hexagonal W2Mo3N5 [P-6m2], uniaxially strained by +2.4% along [0001] / PBE / stress along the uniaxial loading direction (positive for tension) 13.35 GPa
orthorhombic BaY2MnO5 [Immm] / PBEsol / d_max from Y to its first coordination shell 2.415 Å
TaNb2C3 [P2/m], on the lattice of TaNb2N3 / r2SCAN / density of electronic states g(E) within roughly 0.4 eV on either side of the Fermi level 0.315 states/eV per atom
orthorhombic CoPdSbAs [Pmm2], under biaxial strain of +2.4% in the (001) plane, other dimensions fixed / PBEsol / E_strained − E_unstrained 17.67 meV per atom / direction-averaged in-plane stress σip (positive for tension) 6.661 GPa
tetragonal GeSiC2 [P-4m2] / GW (G0W0 from LDA) / calculated band gap Eg 2.4 eV
Pr2V2O7 [Fd-3m] / SCAN / average volume per atom 12 Å³/atom
Ni2Ge [Pnma], -0.75% biaxial strain in the (010) plane / PBE / average volume per atom 12 Å³/atom
tetragonal CaMgNH [I-4m2], with the lattice vectors of CaMgNF / mBJ / directionally averaged hole effective mass (harmonic mean) 1.103 m0
orthorhombic ZrGe [Cmcm] / PET-OMat-S (machine-learned potential) / average volume per atom 22 Å³/atom
trigonal Cd3ZnS3Se [P3m1] / HSE06 / calculated minimum direct band gap 1.810 eV
monoclinic Pb4SnS2Te3 [C2/m], under biaxial strain of +1% in the (001) plane / PBEsol / unit-cell edge length a 13.97 Å / lattice parameter b 6.298 Å / cell length c 9.754 Å / density 7.646 g/cm3 / nearest-neighbor distance averaged over all atoms 2.989 Å / minimum first-shell coordination distance d_min of Te 3.119 Å
cubic Cs2AgYCl6 [Fm-3m] / SevenNet-l3i5 (machine-learned potential) / average volume per atom 32 Å³/atom
C, sheet / PBEsol (remark: without LO-TO splitting) / highest Γ-point phonon frequency 1581 cm-1
cubic MnIn2O4 [Fd-3m], under biaxial strain of +1.5% in the (001) plane / HSE06 / net magnetic moment μ 0.0 Bohr magnetons per atom
SbB7N8 [Amm2] / GFN1-xTB (tight binding) / average volume per atom 11 Å³/atom
cubic RbKCu2 [Fm-3m], P = 2 GPa / AM05 / density of electronic states g(E) within roughly 0.2 eV on either side of the Fermi level 0.119 states/eV per atom
trigonal InGaSb2 [P3m1], P = 1 GPa / PBE / unit-cell edge length a 4.494 Å / cell length c 7.424 Å / density 5.474 g/cm3 / nearest-neighbor distance averaged over all atoms 2.723 Å / minimum first-shell coordination distance d_min of In 2.802 Å / d_max from In to its first coordination shell 2.849 Å
hexagonal MoPt [P-6m2], under biaxial strain of -3% in the (0001) plane / PET-OMat-S (machine-learned potential) / E_strained − E_unstrained 35.79 meV per atom / direction-averaged in-plane stress σip (positive for tension) -13.24 GPa
orthorhombic KLaTi2O6 [Amm2] / WC / calculated minimum direct band gap 2.042 eV
trigonal ScGe2SbS5 [P3m1] / rVV10 / average volume per atom 22 Å³/atom
tetragonal KLaNb2Se6 [P4/mmm] / BLYP / density of electronic states g(E) within roughly 0.2 eV on either side of the Fermi level 0.502 states/eV per atom
MoSSe, isolated sheet, uniaxially strained in-plane by +2%, normal to a shortest lattice vector / PBEsol / calculated minimum direct band gap 1.607 eV
rhombohedral Al2AsSb [R3m] / HSE06@PBE / calculated band gap Eg 1.0 eV
tetragonal Cd6S3Se2Te [P4/mmm], P = 4 GPa / LDA (remark: doubtful) / density of electronic states g(E) within roughly 0.4 eV on either side of the Fermi level 0.175 states/eV per atom
cubic K3Bi [Fm-3m] / PBEsol (remark: doubtful: the gap is so narrow that the bands may be inverted) / directionally averaged hole effective mass (harmonic mean) 0.149 m0
tetragonal ZnCr2O4 [I41/amd], under biaxial strain of +1.5% in the (001) plane / PBEsol / unit-cell edge length a 5.983 Å / cell length c 7.996 Å / density 5.415 g/cm3 / nearest-neighbor distance averaged over all atoms 1.971 Å / minimum first-shell coordination distance d_min of Cr 1.981 Å / d_max from Cr to its first coordination shell 1.991 Å; vs lab value: unstrained ZnCr2O4 (Fd-3m): density = 5.29 g/cm³; unstrained ZnCr2O4 (I41/amd): a = 5.889, c = 8.317 Å (6.9 K, synchrotron X-ray powder diffraction)
trigonal PbGeCl6 [P312] / revPBE (remark: doubtful: it includes the strain energy of another functional's geometry) / E_form -1.0 eV per atom
InSbSe2Te, isolated sheet / PBEsol / nearest-neighbor distance averaged over all atoms 2.829 Å / out-of-plane distance between the outermost atoms 6.670 Å / unit-cell edge length a 4.045 Å / average distance from the In site to its 6 nearest neighbors 2.806 Å
rhombohedral Al7P3Sb4 [R3m] / PET-MAD-S 1.6+D3(BJ) (machine-learned potential) / E_form -0.3 eV per atom
rhombohedral GaAlPAs [R3m] / GW (G0W0 from PBE) / calculated band gap Eg 1.8 eV
CaZnF4 [I41/a] / HSE06@PBE / calculated band gap Eg 7.5 eV
BiSbTe3, isolated sheet, uniaxial strain of +1.5% in the sheet plane, transverse to the shortest primitive vector, no Poisson relaxation / PBEsol / E_strained − E_unstrained 1.145 meV per atom / uniaxial stress (tension positive) 0.869 N/m